1. Mg3ZnO4 (space group C2/m): evGW0 from r2SCAN minimum vertical QP gap in eigenvalue-only self-consistent GW with fixed W (evGW0) 5.81 eV
2. MgWO4 (space group Cmmm): r2SCAN+U crystal density 6.80 g/cm³, energy above the convex hull of competing phases 141 meV per atom [expt.: MgWO4 (P2/c): density 6.89 g/cm³]
3. Rb3Rh2I9 (space group R3m), (0001) surface: HSE06, as a correction to r2SCAN+rVV10 E_vac − E_VBM (HSE06) 5.96 eV, HSE06 electron affinity 4.22 eV
4. InGe4SbTe6 (space group P-3m1): r2SCAN+rVV10 incompressibility 41 GPa
5. RhIrGe (space group Pnma): r2SCAN E_f -0.29 eV per atom
6. PbBi5O7(NO3)4F (space group P1): optB86b-vdW total magnetic moment per atom 0.00 μB/atom
7. Ba2NiH4 (space group Pnma): r2SCAN+rVV10 cell volume per atom 15.4 Å³ per atom
8. BeAl2SiAs4 (space group I-4): HSE06 cell volume per atom 20.8 Å³ per atom
9. Cs2SiAs2 (space group P4_2/mcm): r2SCAN+rVV10 modulus of rigidity 10 GPa, Young modulus 26 GPa
10. Na2BiCu4O8 (space group P21/m): r2SCAN (remark: the magnetic order is undecided) total magnetic moment per atom 0.06 μB/atom
11. ScHf2Ti6N11 (space group P-1): r2SCAN cell volume per atom 11.0 Å³ per atom
12. Zr8Rh4B19 (space group P-3m1): r2SCAN E_f -0.86 eV per atom
13. PbGeO3 (space group R-3): r2SCAN cell volume per atom 16.1 Å³ per atom [expt.: PbGeO3 (P2/c): volume 15.95 Å³/atom (diffraction)]
14. Mn3O4 (trimanganese tetroxide) (space group I4_1/amd): r2SCAN+U E_f -2.06 eV per atom [expt.: formation enthalpy -1387 kJ/mol, or -2.054 eV/atom (298 K)]
15. YScMg6 (space group P-43m): r2SCAN cell volume per atom 24.4 Å³ per atom
16. Y2Ir3Al9 (space group Cmcm), (010) surface: r2SCAN surface energy per unit area 1.72 J/m^2